| Formula | Symmetry | Case | Method | Remark | E_f [eV atom⁻¹] | measured |
|---|---|---|---|---|---|---|
| Ba₄ZrTa₃O₁₂ | R-3m | - | DFT (r2SCAN) | - | -3.2 | - |
| SrPSe₃ | P2₁/c | - | MACE-MPA-0 (machine-learned potential) | - | -1.0 | - |
| CsBF₄ | Pnma | - | PET-MAD-S 1.6+D3(BJ) (machine-learned potential) | - | -3.3 | formation enthalpy -1888 kJ/mol (298.15 K, National Bureau of Standards critical evaluation of thermochemical measurements) |
| La₂Ir₃Hg | R-3m | - | optB88-vdW | doubtful: it includes the strain energy of another functional's geometry | -0.6 | - |
| ordered GaP₀.₄As₀.₂Sb₀.₄ | Imm2 | - | WC | doubtful: it includes the strain energy of another functional's geometry | -0.2 | - |
| CoNiPt2 | P-1 | - | DFT (PBEsol) | - | -0.1 | - |
| Sn₃TeSeS₄ | - | 2D sheet | DFT (PBEsol) | - | -0.3 | - |
| Cd5S3SeTe | Imm2 | - | mBEEF | doubtful: it includes the strain energy of another functional's geometry | -0.7 | - |
| CoPtSe₄ | C2/m | 2D sheet, layer number N = 1 | r²SCAN+rVV10 | - | -0.2 | - |
| ScIn2Se4 | R-3m | - | r²SCAN+D3(BJ) | - | -1.0 | - |
| Nb₂Mo₈CuPtAl₄ | Cm | - | hybrid DFT (HSE06) | doubtful: it includes the strain energy of another functional's geometry | -0.2 | - |
| Co₇Pd₄Ni₃ | P3m1 | - | DFT (r2SCAN) | - | 0.1 | - |
| RbK₂H₂F | I4/mmm | - | PET-MAD-S 1.6+D3(BJ) (machine-learned potential) | - | -1.2 | - |
| Co₂NiPt₃Cu₈ | C2 | - | DFT (r2SCAN) | doubtful: it includes the strain energy of another functional's geometry | 0.0 | - |
| ordered Mg₀.₂₅Hg₀.₂₅Zn₀.₃₇₅Cd₀.₁₂₅S | Pm | - | DFT (r2SCAN) | - | -0.9 | - |
| Ba₈LaYO₁₀ | P4 | - | SOGGA | doubtful: it includes the strain energy of another functional's geometry | -2.7 | - |